First-principles data

HgCd₂S₂Se(112̄0) surface in P3m1, thickness t = 6.3 Å by MACE-MPA-0 (machine-learned potential) → surface energy 0.27 J/m²
cooperite (platinum(II) sulfide), (101) facet, thickness t = 15.3 Å by RPBE → electron affinity 4.93 eV
thortveitite-type Cd2As2O7 in C2/m by MACE-MPA-0 (machine-learned potential) → volume 14.5 Å³ per atom [observed: volume 13.55 Å³/atom (293 K, diffraction)]
PbSi₃C₃Sn, phosphorus substituting for carbon (site 1 of 3) in a sheet, with 16.7% phosphorus by vdW-DF (remark: doubtful) → work function 3.95 eV
Pt₅Rh₃ intermetallic in I4/mmm, neutral platinum vacancy defect (next to 8 Pt and 4 Rh), 32-atom cell, Pt-rich growth conditions by DFT-PBEsol → defect formation energy 1.16 eV
InLiO in P4/mmm, under -1.5% of biaxial strain in the (001) plane (on the ordered crystal's own axes) by DFT (LDA) → density of states within about 0.4 eV of the Fermi level 0.164 states/eV per atom
InGaP2 in Cm by revPBE+D3(BJ) → energy of formation -0.29 eV per atom
MgCd₂SeTe₂(112̄0) surface in P3m1, thickness t = 6.8 Å by DFT (LDA) → electron affinity 4.10 eV